Simulation summary

crystal & space group & system & functional & remark & result & experiment \\
\hline
Pt3SSe5 & Cm & - & r2SCAN & doubtful: the average over energy may be far from the value at the Fermi level itself, and can even change the other way & density of electronic states g(E) within roughly 0.4 eV on either side of the Fermi level 0.165 states/eV per atom & - \\
Co2Cu2In3Al3 & Pm & - & LAK & - & density of electronic states g(E) within roughly 0.4 eV on either side of the Fermi level 0.349 states/eV per atom & - \\
Ti2PtNiSi2 & Pmn2_1 & Ag dopant on a Pt site, 1 in 4 & r2SCAN+SOC & - & density of electronic states g(E) within roughly 0.4 eV on either side of the Fermi level 0.499 states/eV per atom & - \\
Cu4SO3 & - & two-dimensional (2D) nanosheet & PBE & doubtful: the average over energy may be far from the value at the Fermi level itself, and can even change the other way & density of electronic states g(E) within roughly 0.4 eV on either side of the Fermi level 0.443 states/eV per atom & - \\
TaNbCo3Cu3 & P-6m2 & - & PBEsol & - & density of electronic states g(E) within roughly 0.4 eV on either side of the Fermi level 0.759 states/eV per atom & - \\
TiNiSi & P-62m & - & r2SCAN & - & density of electronic states g(E) within roughly 0.4 eV on either side of the Fermi level 0.479 states/eV per atom & - \\
SnCdSeTe & R3m & In dopant on a Sn site, 1 in 7 & LDA & - & density of electronic states g(E) within roughly 0.4 eV on either side of the Fermi level 0.228 states/eV per atom & - \\
InGaSb2 & Cm & under +2% of biaxial strain in the (11-20) plane ({110} on the underlying cubic axes) & PBE+D4 & - & density of electronic states g(E) within roughly 0.4 eV on either side of the Fermi level 0.055 states/eV per atom & - \\
Ge3Si2C3 & P3m1 & neutral Si vacancy (site 2 of 2), 32-atom cell & PBE+D3(BJ) & - & density of electronic states g(E) within roughly 0.4 eV on either side of the Fermi level 0.142 states/eV per atom & - \\
NbWCN & Pmm2 & - & PW91 & - & density of electronic states g(E) within roughly 0.4 eV on either side of the Fermi level 0.127 states/eV per atom & - \\
Ta3B4 & Immm & neutral Ta vacancy defect (7-fold site), 35-atom cell & MS2 & - & density of electronic states g(E) within roughly 0.4 eV on either side of the Fermi level 0.204 states/eV per atom & - \\
ZrNb5CN5 & P3m1 & O dopant on a N site (site 5 of 5), 20% O & PBEsol & - & density of electronic states g(E) within roughly 0.4 eV on either side of the Fermi level 0.281 states/eV per atom & - \\
Ta2VC3 & P-3m1 & neutral V-on-Ta antisite, 24-atom cell & LAK & - & density of electronic states g(E) within roughly 0.4 eV on either side of the Fermi level 0.382 states/eV per atom & - \\
HfZr2CN2 & P3m1 & neutral N vacancy defect (next to 6 Zr), 24-atom cell & r2SCAN & - & density of electronic states g(E) within roughly 0.4 eV on either side of the Fermi level 0.276 states/eV per atom & - \\
TaW2MoSe8 & Pmm2 & neutral Ta-on-W antisite (site 1 of 2), 24-atom cell & PBE & - & density of electronic states g(E) within roughly 0.4 eV on either side of the Fermi level 0.300 states/eV per atom & - \\
Ba3HfNb2O9 & P4/mmm & neutral O vacancy defect (site 4 of 4), 30-atom cell & vdW-DF-C09 & - & density of electronic states g(E) within roughly 0.4 eV on either side of the Fermi level 0.323 states/eV per atom & - \\
NbTi3Si4 & Pmmm & neutral Nb vacancy, 32-atom cell & PBEsol & - & density of electronic states g(E) within roughly 0.4 eV on either side of the Fermi level 0.646 states/eV per atom & - \\
MnP-type PdSi & - & neutral Pd self-interstitial, 32-atom cell & PBE & - & density of electronic states g(E) within roughly 0.4 eV on either side of the Fermi level 0.271 states/eV per atom & - \\
Ti3V2Si3 & P6_3/mcm & - & PBE & - & density of electronic states g(E) within roughly 0.4 eV on either side of the Fermi level 0.679 states/eV per atom & - \\
SiGe2C & P-4m2 & In dopant on a Si site, 1 in 8 & GFN1-xTB (tight binding) & - & density of electronic states g(E) within roughly 0.4 eV on either side of the Fermi level 0.224 states/eV per atom & - \\
HfTiW2O8 & P1 & - & SCAN & - & density of electronic states g(E) within roughly 0.4 eV on either side of the Fermi level 0.426 states/eV per atom & - \\
VMn2Al & Fm-3m & - & AM05 & doubtful & density of electronic states g(E) within roughly 0.4 eV on either side of the Fermi level 0.884 states/eV per atom; degree of spin polarisation around EF -51.98 %; largest single-site spin moment (m_max) 1.612 Bohr magnetons & ordered moment = 1.5 μB (L21, for Mn, 298 K, neutron powder diffraction) \\
Ti2HfCN2 & Immm & under -0.8% of biaxial strain in the (100) plane (on the ordered crystal's own axes) & revPBE & - & density of electronic states g(E) within roughly 0.4 eV on either side of the Fermi level 0.319 states/eV per atom & - \\
WC-type TaN & - & neutral Ta vacancy defect, 36-atom cell & PBE & - & density of electronic states g(E) within roughly 0.4 eV on either side of the Fermi level 0.198 states/eV per atom & - \\
Zr3TiGe4Si4 & C222 & - & r2SCAN & - & density of electronic states g(E) within roughly 0.4 eV on either side of the Fermi level 0.323 states/eV per atom; ΔE_mix vs. F222 TiGeSi and F222 ZrGeSi 15.87 meV per atom & - \\
HfTiSi2 & Cm & - & PBEsol & - & density of electronic states g(E) within roughly 0.4 eV on either side of the Fermi level 0.348 states/eV per atom & - \\
TiSnSe4 & P-3m1 & Zr dopant on a Ti site, 1 in 4 & PBE+D3(BJ) & - & density of electronic states g(E) within roughly 0.4 eV on either side of the Fermi level 0.244 states/eV per atom & - \\
C14 Laves phase TiFe2 & P63/mmc & - & SCAN & doubtful & density of electronic states g(E) within roughly 0.4 eV on either side of the Fermi level 0.678 states/eV per atom; degree of spin polarisation around EF -20.87 %; largest single-site spin moment (m_max) 2.397 Bohr magnetons & ordered moment = 1.4 μB (for Fe, the largest, on the 6h site, at 4 K) \\
ZrTaNb2N4 & P3m1 & Sb dopant on a Ta site, 1 in 4 & PBEsol & - & density of electronic states g(E) within roughly 0.4 eV on either side of the Fermi level 0.286 states/eV per atom & - \\
GeSi3C3Sn & Cm & neutral Si-on-Ge antisite, 32-atom cell & LDA & - & density of electronic states g(E) within roughly 0.4 eV on either side of the Fermi level 0.085 states/eV per atom & - \\
TaNbS3Se & P3m1 & neutral Nb vacancy defect, 24-atom cell & PBE+D3(BJ) & - & density of electronic states g(E) within roughly 0.4 eV on either side of the Fermi level 0.613 states/eV per atom & - \\
PbSi3C3Sn & - & neutral Sn-on-Pb antisite in a sheet, 32-atom cell & PBE & doubtful & density of electronic states g(E) within roughly 0.4 eV on either side of the Fermi level 0.205 states/eV per atom & - \\